DFT results

r²SCAN predicts that L12 VRh3 has a highest mode slope of 1.9 cm-1/GPa, a highest mode Gruneisen parameter of 2.31, a least Gruneisen parameter of modes from 50 cm-1 of 2.31 and a bulk modulus of 279 GPa.
r²SCAN gives CaNi2Si2 (#139) a highest mode slope of 4.3 cm-1/GPa, a highest mode Gruneisen parameter of 1.35, a least Gruneisen parameter of modes from 50 cm-1 of 1.19 and a bulk modulus of 113 GPa.
r²SCAN gives InTaO3 (#12) a highest mode slope of 5.1 cm-1/GPa, a highest mode Gruneisen parameter of 0.13, a least Gruneisen parameter of modes from 50 cm-1 of -0.91 and a bulk modulus of 24 GPa.
r²SCAN predicts that Ti2Cu (#139) has a highest mode slope of 3.1 cm-1/GPa, a highest mode Gruneisen parameter of 1.41, a least Gruneisen parameter of modes from 50 cm-1 of 1.06 and a bulk modulus of 134 GPa.
r²SCAN gives Pt3Sb (#139) a highest mode slope of 1.9 cm-1/GPa, a highest mode Gruneisen parameter of 2.10, a least Gruneisen parameter of modes from 50 cm-1 of 1.5 and a bulk modulus of 184 GPa.
r²SCAN predicts that AgInW2O8 (#13) has a highest mode slope of 1.3 cm-1/GPa, a highest mode Gruneisen parameter of 0.16, a least Gruneisen parameter of modes from 50 cm-1 of -0.1 and a bulk modulus of 110 GPa.
r²SCAN predicts that hexagonal Laves phase CaMg2 has a highest mode slope of 14.1 cm-1/GPa, a highest mode Gruneisen parameter of 1.57, a least Gruneisen parameter of modes from 50 cm-1 of 0.8 and a bulk modulus of 32 GPa. When it is measured, the bulk modulus is 31.4 GPa (Voigt average from measured stiffnesses).
r²SCAN predicts that SnP3 (R-3m) has a highest mode slope of -0.2 cm-1/GPa, a highest mode Gruneisen parameter of -0.02, a least Gruneisen parameter of modes from 50 cm-1 of -0.4 and a bulk modulus of 45 GPa.
r²SCAN predicts that CaLu2O4 (Cmcm) has a highest mode slope of 5.5 cm-1/GPa, a highest mode Gruneisen parameter of 1.24, a least Gruneisen parameter of modes from 50 cm-1 of 0.0 and a bulk modulus of 142 GPa.
r2SCAN+rVV10 predicts that C6H8MnO4S2 (#18) has a highest mode slope of 9.4 cm-1/GPa, a highest mode Gruneisen parameter of 0.06, a least Gruneisen parameter of modes from 50 cm-1 of -0.04 and a bulk modulus of 21 GPa.
r2SCAN+U predicts that HoCrTeO6 (#163) has a highest mode slope of 4.7 cm-1/GPa, a highest mode Gruneisen parameter of 1.03, a least Gruneisen parameter of modes from 50 cm-1 of -0.69 and a bulk modulus of 163 GPa.
r2SCAN+rVV10 predicts that orthorhombic SnSe (#62) has a highest mode slope of 0.5 cm-1/GPa, a highest mode Gruneisen parameter of 0.07, a least Gruneisen parameter of modes from 50 cm-1 of -0.8 and a bulk modulus of 29 GPa. In experiments on it, the bulk modulus is 31.1 GPa (alpha-SnSe, GeS type, orthorhombic Pnma, synchrotron powder XRD in DAC).
r²SCAN gives Remeika phase Ca3Co4Sn13 a highest mode slope of 5.9 cm-1/GPa, a highest mode Gruneisen parameter of 2.03, a least Gruneisen parameter of modes from 50 cm-1 of 0.8 and a bulk modulus of 76 GPa.
r²SCAN predicts that FeAl2B2 (#127) has a highest mode slope of 4.0 cm-1/GPa, a highest mode Gruneisen parameter of 0.91, a least Gruneisen parameter of modes from 50 cm-1 of 0.91 and a bulk modulus of 194 GPa.
r²SCAN predicts that Na2PdCl4 (#130) has a highest mode slope of 4.9 cm-1/GPa, a highest mode Gruneisen parameter of 0.30, a least Gruneisen parameter of modes from 50 cm-1 of 0.22 and a bulk modulus of 19 GPa.
r²SCAN predicts that CaZn13 (#226) has a highest mode slope of 5.4 cm-1/GPa, a highest mode Gruneisen parameter of 1.99, a least Gruneisen parameter of modes from 50 cm-1 of 1.5 and a bulk modulus of 87 GPa.